DFT results

Calculations on PtSi2 (Pnnm) with MACE-MPA-0 (machine-learned potential) yield a volume of 16 Å³/atom.
With MEAM (force field), we obtain for monoclinic FeCoNi3 (Cm) a volume of 11 Å³/atom.
With GFN1-xTB (tight binding), we obtain for tetragonal Ga4AlP5 (I-4m2) a volume of 22 Å³/atom.
Calculations on Pt2AgAu (P2/m) (-1% biaxial strain in the (001) plane) with DFT-PBEsol yield a volume of 16 Å³/atom.
Calculations on tetragonal HgCd2S2Se (I-4m2) with DFT-PBEsol yield a volume of 26 Å³/atom.
Calculations on NiAs-type AlAs (P63/mmc) (under uniaxial strain of +2% in the [0001] direction) with DFT-HSE06 yield a volume of 18 Å³/atom. As measured, unstrained AlAs (F-43m) has a volume of 22.67 Å³/atom (diffraction).
Calculations on Mg6Hf2ZrIn3 (C2/m) (at 6 GPa) with r2SCAN+rVV10 yield a volume of 20 Å³/atom.
Calculations on orthorhombic Y2GaSi2 (Immm) with HSE12s yield a volume of 20 Å³/atom.
Calculations on rhombohedral As4Se3 (R-3m) (at p = 4.5 GPa) with rev-vdW-DF2 yield a volume of 21 Å³/atom.
Calculations on tetragonal CaMg2Ga2 (I4/mmm) with TM (remark: doubtful: the cell isn't fully relaxed) yield a volume of 22 Å³/atom.
Calculations on trigonal LaInSi2 (P-3m1) (-1.5% (11-20) biaxial strain) with DFT-r2SCAN yield a volume of 23 Å³/atom.
With MS1, we obtain for tetragonal Sr2CaO2ClBr (I4mm) a volume of 22 Å³/atom.
With TM, we obtain for AlSb (P42/mnm) a volume of 30 Å³/atom. As measured, AlSb (F-43m) has a volume of 28.86 Å³/atom (diffraction).
With MACE-MPA-0 (machine-learned potential), we obtain for AgLaPt (P4/nmm) a volume of 23 Å³/atom.
Calculations on In3AlP3Sb (R3m) with DFT-r2SCAN yield a volume of 26 Å³/atom.
Calculations on orthorhombic TaNbV2N4 (Pmm2) with DFT-PBEsol yield a volume of 10 Å³/atom.